| formula | space group | functional | heat of formation [eV/atom] | experiment |
|---|---|---|---|---|
| trigonal Li7YZr2N6 | P-31m | DFT (r2SCAN) | -1.11 | - |
| hexagonal Sr2Sn | P-62m | r²SCAN+rVV10 | -0.73 | - |
| monoclinic Hf2O3Se | P2_1/c | DFT (r2SCAN) | -3.15 | - |
| orthorhombic AcVO4 | Cmce | DFT (r2SCAN) | -3.30 | - |
| SnHPO3 | P-1 | DFT (r2SCAN) | -1.60 | - |
| monoclinic ordered Sn0.2Ge0.6Si0.2 | Cm | r²SCANh | 0.05 | - |
| monoclinic MgInAs | P2_1/m | DFT (r2SCAN) | -0.41 | - |
| NbSe | P-43m | DFT (r2SCAN) | -0.65 | - |
| Co4IrPd4 | Cmcm | DFT (r2SCAN) | 0.05 | - |
| La3ZnAlSeS6 | P63 | r²SCAN+rVV10 | -1.93 | - |
| orthorhombic Lu2Hf2WSi4 | Pnma | DFT (r2SCAN) | -0.79 | - |
| monoclinic AlTaO4 | C2/m | r²SCAN+rVV10 | -3.24 | - |
| monoclinic HgF2·H2O | P2_1/m | r²SCAN+rVV10 | -1.34 | - |
| tetragonal WO3 | P-42_1m | DFT (r2SCAN) | -2.30 | WO3 (P21/c): formation enthalpy = -842.9 kJ/mol |
| orthorhombic CuZnNiTeO6 | Ibca | DFT (r2SCAN) | -1.16 | - |
| tetragonal MgAlReN4 | P4_122 | HSEsol | -0.61 | - |
| Cu15RhB16S32 | P-4 | r²SCANh | -0.46 | - |
| monoclinic MnN | C2 | DFT (r2SCAN) | -0.57 | - |
| tetragonal Cs2NbI4F2 | I4/mmm | r²SCAN+rVV10 | -1.89 | - |
| rhombohedral PbTi2Si2O(PO4)6 | R-3 | r²SCAN+U+rVV10 | -2.57 | - |
| hexagonal CF | P6_3mc | r²SCAN+rVV10 | -0.96 | - |
| rhombohedral KNdTe2 | R-3m | DFT (r2SCAN) | -1.69 | - |
| Sb2Te3 | C2/m | r²SCAN+D4 | -0.13 | Sb2Te3 (rhombohedral, R-3m): formation enthalpy = -56.5 kJ/mol (298 K) |
| hexagonal IrAl3 | P6_3/mmc | DFT (r2SCAN) | -0.75 | - |